Computed values

1. FeAg2F4 (#91): r2SCAN maximum local spin moment 3.800 μB
2. NaMoCs2F6 (#225), +2.4% (111) biaxial strain: HSE06@PBE maximum local spin moment 2.463 μB
3. SnVSe4, nanosheet, uniaxial strain of +1% in the sheet plane, transverse to the shortest primitive vector: HSE06 (remark: doubtful) maximum local spin moment 1.395 μB
4. NaKNiF4 (I4mm): PBEsol maximum local spin moment 1.692 μB
5. Ni2Li3SbO6 (#12): AM05 maximum local spin moment 1.516 μB [expt.: ordered moment 1.62 μB (for Ni, at a low temperature, by neutron diffraction, on a powder)]
6. Mn4Na4PAs3 (#99), +1.6% (100) biaxial strain: PBEsol maximum local spin moment 3.323 μB, strain energy 2.664 meV/atom, mean in-plane normal stress in the tension-positive convention 1.482 GPa
7. D03 GaFe3: PBE maximum local spin moment 2.392 μB [expt.: ordered moment 2.5 μB (for Fe)]
8. CuO (P63mc): HSE06 (remark: doubtful) maximum local spin moment 0.775 μB [expt.: CuO (C2/c): ordered moment 0.64 μB (for Cu)]
9. RuTiSr3O7 (#107), -4.5% (110) biaxial strain: PBEsol (remark: doubtful) maximum local spin moment 0.148 μB
10. MnCdS2 (#160): PW91 (remark: not the ground state) maximum local spin moment 4.228 μB
11. WVO4 (#31): PBE (remark: doubtful) maximum local spin moment 1.545 μB
12. γ-Ni2SiO4, spin-polarized, FM: PBE maximum local spin moment 1.576 μB [expt.: Ni2SiO4 (Pnma): ordered moment 2.08 μB (for Ni, 2 K, neutron powder diffraction)]